We ran DFT-r2SCAN on chalcopyrite CuGaSe2 and found that its average volume per atom is 21.8 Å3/atom. Measurements on CuGaSe2 (I-42d) find a volume of 21.76 Å³/atom (293 K, diffraction).

We ran r2SCAN+rVV10 on Sr4Se3 in R-3m, no. 166 and found that its average volume per atom is 34.3 Å3/atom.

When a statistically disordered mixed crystal of ZrFeP0.25Si0.75 in Pnma, no. 62 is calculated with DFT-r2SCAN, the average volume per atom is 15.2 Å3/atom.

When a statistically disordered mixed crystal of Y0.5Sc0.5Si in Cmcm, no. 63 is calculated with DFT-r2SCAN, the average volume per atom is 20.0 Å3/atom.

When a statistically disordered mixed crystal of Sr0.7Ba1.3CuO3 in Immm, no. 71 is calculated with DFT-r2SCAN, the average volume per atom is 16.1 Å3/atom.

When alpha-LaB3O6 is calculated with DFT-r2SCAN, the average volume per atom is 10.6 Å3/atom. As measured, LaB3O6 (C2/c) has a volume of 10.53 Å³/atom (diffraction).

When a statistically disordered mixed crystal of Ga0.631In0.369P in F-43m, no. 216 is calculated with r2SCAN+rVV10, the average volume per atom is 21.9 Å3/atom.

When AgMg2InS4 in I-42m, no. 121 is calculated with DFT-r2SCAN, the average volume per atom is 23.6 Å3/atom.